Calculated properties

Ga3AlSb4 in R3m by DFT (PBE) → volume 30.6 Å³/atom
Ge7Sn in P3m1 by DFT (PBEsol) → volume 24.2 Å³/atom
KScMo2O8 in P-3m1, at 1.5 GPa by CHGNet 0.3.0 (machine-learned potential) → volume 17.6 Å³/atom
orthorhombic Ga4AsSb3 in Amm2 by DFT (r2SCAN) → volume 27.3 Å³/atom
MgZnO2 in R3m, +1% biaxial strain in the (10-10) plane by DFT (PBE) → volume 12.4 Å³/atom
orthorhombic Sn3HfF10 in Pmmm, 12 GPa by PET-OMAD-S (machine-learned potential) → volume 12.0 Å³/atom
WMo in R3, +1% uniaxial strain along [1-100] by EAM (force field) → volume 16.6 Å³/atom
rhombohedral elemental bismuth by AM05 → volume 34.8 Å³/atom [experiment: volume 35.38 Å³/atom (diffraction)]
orthorhombic SrScCuS3 in Cmcm by MACE-MPA-0 (machine-learned potential) → volume 20.2 Å³/atom
TaNb2VN4 in R3m, at 1.5 GPa by PET-OMat-S (machine-learned potential) → volume 10.5 Å³/atom
monoclinic Sn3SiGe4 in Cm, (001)-plane biaxial strain: +1% by DFT (PBEsol) → volume 27.0 Å³/atom
cubic perovskite barium titanium oxide, uniaxial [001] strain of -1% by DFT (PBEsol) → volume 12.5 Å³/atom [experiment: unstrained BaTiO3 (Pm-3m): volume 12.89 Å³/atom (diffraction)]
orthorhombic BST 50/50 in Imm2, (010)-plane biaxial strain: +3.6% by rigid-ion Morse (force field) (remark: doubtful) → volume 12.9 Å³/atom
monoclinic GeSi3 in P2/m, (100)-plane biaxial strain: -1.6% by Tersoff (force field) → volume 20.2 Å³/atom
orthorhombic Au3Ag3Sn2 in Amm2, (001)-plane biaxial strain: -3.6% by DFT (LDA) → volume 17.5 Å³/atom
monoclinic AgBiCl4 in C2/m by SevenNet-l3i5+D3(BJ) (machine-learned potential) → volume 27.4 Å³/atom
Al3Ga2P5 in R3m by DFT (PBEsol) → volume 20.3 Å³/atom
monoclinic LiCo2O3 in C2/c by DFT (PBEsol) → volume 8.3 Å³/atom
bcc elemental iron by DFT (r2SCAN) → volume 11.7 Å³/atom [experiment: volume 11.78 Å³/atom (diffraction)]
tetragonal SrSc2Si2 in P4mm by PET-OMAD-S+D3(BJ) (machine-learned potential) → volume 29.5 Å³/atom
15R-SiC in R3m, -1% biaxial strain in the (0001) plane by DFT (r2SCAN) → volume 10.1 Å³/atom [experiment: unstrained SiC (P3m1): volume 10.34 Å³/atom (diffraction)]
aluminium nitride, uniaxial [11-20] strain of -2.4% by PBE+D3(BJ) → volume 10.3 Å³/atom [experiment: unstrained AlN (P63mc): volume 10.43 Å³/atom (diffraction)]
monoclinic Y2Sc3N5 in C2/m, uniaxial [100] strain of -3% by PET-OMAD-S (machine-learned potential) → volume 12.2 Å³/atom
trigonal InB2As3 in P-3m1, 4.5 GPa by PBE+D3(BJ) → volume 16.1 Å³/atom
RuPtAgAl in F-43m by PET-OMat-S (machine-learned potential) → volume 15.1 Å³/atom
trigonal SbGaN2 in P3m1 by DFT (PBEsol) → volume 15.8 Å³/atom
AgCuAl2 in P2/m, -1.2% biaxial strain in the (001) plane by rev-vdW-DF2 → volume 15.0 Å³/atom
rhombohedral Sn2Ge5Si in R3m, (0001)-plane biaxial strain: -1% by GFN1-xTB (tight binding) → volume 25.7 Å³/atom
orthorhombic SrCu2O3 in Cmmm by DFT (LDA) → volume 12.6 Å³/atom
Ga3AlAs3Sb in Pmm2 by DFT (LDA) → volume 23.5 Å³/atom
Ba2CuTeO6 in I4/mmm by DFT (PBE) → volume 14.5 Å³/atom [experiment: Ba2CuTeO6 (I4/m): volume 13.50 Å³/atom (diffraction)]
orthorhombic zirconium oxide in Pnma by DFT (r2SCAN) → volume 21.2 Å³/atom [experiment: ZrO2 (P21/c): volume 11.74 Å³/atom (diffraction)]